Q: What does LDA give for wurtzite InAs?
A: The compression modulus is 61 GPa.
Measurements on InAs (zincblende, F-43m) find a bulk modulus of 60 GPa.

Task: estimate the EAM (force field) result for hcp Re in P63/mmc, no. 194 (biaxial ε∥ = +2%, (11-20) plane).
Answer: cell volume per atom 15 Å3/atom
As measured, unstrained Re (P63/mmc) has a volume of 14.71 Å³/atom (diffraction).

Task: estimate the PBEsol result for antifluorite Li2O ((111) in-plane biaxial strain of +1.6%, no out-of-plane cell relaxation).
Answer: minimum optical phonon frequency ω_min at the Γ point (imaginary modes negative) 416.5 cm-1 and one-third of the trace of the high-frequency dielectric tensor 2.965
As measured, unstrained Li2O (Fm-3m) has an electronic permittivity of 2.68 (infrared reflectivity).

Q: What does vdW-DF-C09 give for Cl2 Cs2 F4 Si1 in I4/mmm, no. 139 (biaxial ε∥ = -0.5%, (110) plane)?
A: The effective mass of electrons is 0.57 mₑ.

Q: What does PBE give for B2 C2 Cd3 Sn3 in P-6m2, no. 187 (biaxial ε∥ = -0.8%, (0001) plane)?
A: The length of lattice vector a is 3.840 Å, the c lattice constant is 14.26 Å, the mass per unit volume is 6.740 g cm⁻³, the mean NN distance is 2.337 Å, the smallest first-neighbour distance of carbon is 2.217 Å and the longest C bond length in the first coordination shell is 2.544 Å.

Q: What does MACE-MPA-0 (machine-learned potential) give for Ba2 Nb1 O6 Ti1 in P4/mmm, no. 123?
A: The shear modulus (VRH average) is 87.55 GPa, the Young's modulus (Voigt–Reuss–Hill average) is 221.7 GPa, the elastic stiffness constant C11 is 285.6 GPa, the elastic stiffness constant C12 is 96.81 GPa, the elastic stiffness constant C13 is 98.67 GPa and the elastic stiffness constant C33 is 263.0 GPa.

Q: What does PBE give for Fe1 Ni9 Pt2 in Cmmm, no. 65 (biaxial ε∥ = +3%, (001) plane)?
A: The longest Fe bond length in the first coordination shell is 2.642 Å and the strain perpendicular to the (001) plane is -3.813 %.

Q: What does revPBE give for Cd4SnS3Te2 in I4mm?
A: The N(E) within ~0.2 eV of EF is 0.162 states/eV per atom.

Q: What does MACE-MPA-0 (machine-learned potential) give for As2 Ga1 In2 P1 in Cm, no. 8?
A: The cell volume per atom is 27 Å3/atom.

Task: estimate the LDA result for Ca1 O6 Pb1 Ti1 Zr1 in Aem2, no. 39 (remark: doubtful).
Answer: harmonic mean of the directional hole effective masses 3.063 mₑ

Q: What does r2SCAN give for tetragonal WSi2 in I4/mmm, no. 139 (biaxial ε∥ = -2.25%, (100) plane)?
A: The cell volume per atom is 13 Å3/atom.
Experiment gives unstrained WSi2 (I4/mmm) a volume of 13.48 Å³/atom (diffraction).

Q: What does PBE+U give for Fe7 Gd2 P4 in Pmn21, no. 31?
A: The length of lattice vector a is 3.725 Å, the cell length b is 9.310 Å and the c lattice constant is 10.23 Å.

Q: What does HSE06 give for Na2 Ni1 O4 Ti1 in P2/m, no. 10 (biaxial ε∥ = +1.5%, (100) plane)?
A: The maximum local spin moment is 1.696 Bohr magnetons.

Task: estimate the PBE0@PBE result for Hf2 O6 Pb1 Sr1 in Pmm2, no. 25.
Answer: theoretical lowest direct band-gap energy E_dir 5.489 eV

Q: What does revPBE+D3(BJ) give for chalcopyrite AgGaSe2 (+1.6% axial strain along [100] at fixed cross-section)?
A: The theoretical band-gap energy is 0.3 eV.
Measurements on unstrained AgGaSe2 (chalcopyrite, I-42d) find a band gap of 1.8 eV (298 K).

Q: What does PBEsol give for Cu2SnS3 in Cc (-3.6% uniaxial strain along [010])?
A: The strain energy is 6.576 meV per atom and the uniaxial stress (tension positive) is -2.848 GPa.

Task: estimate the PBEsol result for Al2 As4 In1 Sc1 in I4/mmm, no. 139.
Answer: cell volume per atom 20 Å3/atom

Q: What does r2SCAN give for Ruddlesden-Popper Sr2SnO4 in I4/mmm, no. 139 (biaxial ε∥ = -0.8%, (110) plane)?
A: The strain perpendicular to the (110) plane is 0.631 %.

Q: What does LDA give for ordered Sn0.75Ge0.25S in Cm, no. 8?
A: The formation energy from the elements is -0.4 eV atom⁻¹.

Q: What does r2SCAN give for F3 Li2 Na1 in P2/m, no. 10?
A: The effective mass of electrons is 0.72 mₑ.

Q: What does optB88-vdW give for ordered BiTe0.5Se0.5 in P3m1, no. 156?
A: The cell volume per atom is 34 Å3/atom.

Q: What does r2SCAN give for Ag1 Ta1 W3 in Cm, no. 8 (P = 5 GPa)?
A: The theoretical band-gap energy is 0.0 eV.

Q: What does PBE give for tetragonal Ta in P42/mnm, no. 136 (biaxial ε∥ = +0.5%, (001) plane)?
A: The cell volume per atom is 19 Å3/atom.
In the lab, unstrained Ta (P-421m) shows a volume of 18.44 Å³/atom (295 K, diffraction).

Task: estimate the PW91 result for Sr2HfSnO6 in I4/m.
Answer: effective mass of electrons 0.38 mₑ